DFT results

1. tetragonal ordered Ga0.2In0.8N (I4/m, #87): r²SCAN calculated minimum direct band gap 1.400 eV [measured: Ga0.2In0.8N (alloy, P63mc): band gap = 0.98 eV (film, 10 K, photoluminescence)]
2. orthorhombic CdCsCuSe2 (Cmme, #67): DD-RSH-CAM calculated minimum direct band gap 3.853 eV
3. tetragonal ordered In0.75Ga0.25P (P-4m2, #115): evGW@r2SCAN calculated minimum direct band gap 1.690 eV [measured: In0.75Ga0.25P (P63mc): band gap = 1.6 eV (nanostructure, 10 K, photoluminescence assigned to band-to-band emission)]
4. LiLa2CuO2S2 (P-4m2), -0.8% biaxial strain in the (100) plane: HSE06 calculated minimum direct band gap 3.326 eV
5. triclinic ClF3Pt2Te2 (P1, #1): HSE06 calculated minimum direct band gap 2.178 eV
6. cubic copper nitride, biaxially strained by +2.4% in the (110) plane, cell otherwise fixed: HISS calculated minimum direct band gap 2.158 eV, elastic strain energy 12.60 meV atom⁻¹, average of the two in-plane principal stresses (tension taken as positive) 5.745 GPa [measured: Cu3N (Pm-3m): smallest direct gap = 2.22 eV (film, deposited at N2 flow ratio 0.7, 5.0 Pa, Tauc plot)]
7. Li2NaInCl6 (R3), -2.4% biaxial strain in the (10-10) plane, other dimensions held: GW (G0W0@HSE06) calculated minimum direct band gap 6.881 eV
8. chalcopyrite zinc germanium phosphide, under biaxial strain of +0.5% in the (110) plane: LDA calculated minimum direct band gap 1.175 eV [measured: unstrained ZnGeP2 (chalcopyrite, I-42d): smallest direct gap = 2.37 eV (298 K)]
9. SiP (R3m), +2% uniaxial strain along [1-100]: M06-SX calculated minimum direct band gap 2.550 eV [measured: unstrained SiP (Cmc21): band gap = 1.71 eV]
10. tetragonal LiO2RbZn (I-4m2, #119): LDA calculated minimum direct band gap 2.460 eV
11. montroydite (mercuric oxide) (Pnma, #62), under biaxial strain of -2% in the (001) plane: LDA (VWN) calculated minimum direct band gap 1.628 eV
12. orthorhombic CaCdMg2O4 (Cmmm, #65), under biaxial strain of +3% in the (001) plane: HSE06 calculated minimum direct band gap 4.101 eV
13. tetragonal BaGaLiSb2 (I-4m2, #119): LAK calculated minimum direct band gap 0.206 eV
14. orthorhombic Ag2HgS2Se2Sn (Fmm2, #42): HSE06 calculated minimum direct band gap 0.614 eV
15. hexagonal Mo2Se2Te4W (P-6m2, #187), under biaxial strain of -4.5% in the (0001) plane: DD-PBE0 calculated minimum direct band gap 1.205 eV
16. Ag3Cd2BiO6 (C2/m), -2% biaxial strain in the (010) plane: HSE06 (remark: doubtful) calculated minimum direct band gap 0.944 eV